Calculated properties

Q: What does PBE+D3(BJ) give for tetragonal perovskite PbVO3 (alternating spin-up and spin-down (100) planes)?
A: The mean atomic volume is 13.7 Å³ per atom.
In experiments on PbVO3 (P4mm), the volume is 13.53 Å³/atom (300 K, diffraction).